First-principles data

PET-OMAD-S (machine-learned potential) predicts that orthorhombic Cu3Ti [Pmmn] has an E_form of -0.1 eV/atom. GGA-PBEsol predicts that hexagonal ordered Na0.5Li0.5BC [P-6m2] ((2+2) SL) (remark: doubtful) has a static dielectric constant of 14. GGA-PBEsol predicts that orthorhombic GePdTi [Pnma] has a V/N of 15 Å3/atom. In the lab, GePdTi (P-62m) shows a volume of 15.52 Å³/atom (293 K, diffraction). SOGGA11 predicts that cubic HHoO [F-43m] (remark: doubtful: the cell isn't fully relaxed) has an E_form of -1.6 eV/atom. rSCAN gives hexagonal Ir6NbW [P-6m2] ((1+1) SL) a computed E_g of 0.0 eV. GGA-PBEsol predicts that Mg2La3Ga [Cmmm] has a D_calc of 5.251 g/cm^3, an average nearest-neighbor distance of 3.246 Å, a cell parameter a of 5.430 Å, a cell length b of 16.40 Å, a unit cell dimension c of 3.801 Å and an average distance between Ga and its 12 nearest neighbours of 3.454 Å. GGA-PBEsol predicts that CoCuPtAl2 [Pmn21] (2 + 2 superlattice) has a computed E_g of 0.0 eV. r²SCAN gives NiAs-type ScTe [P63/mmc] a V/N of 26 Å3/atom.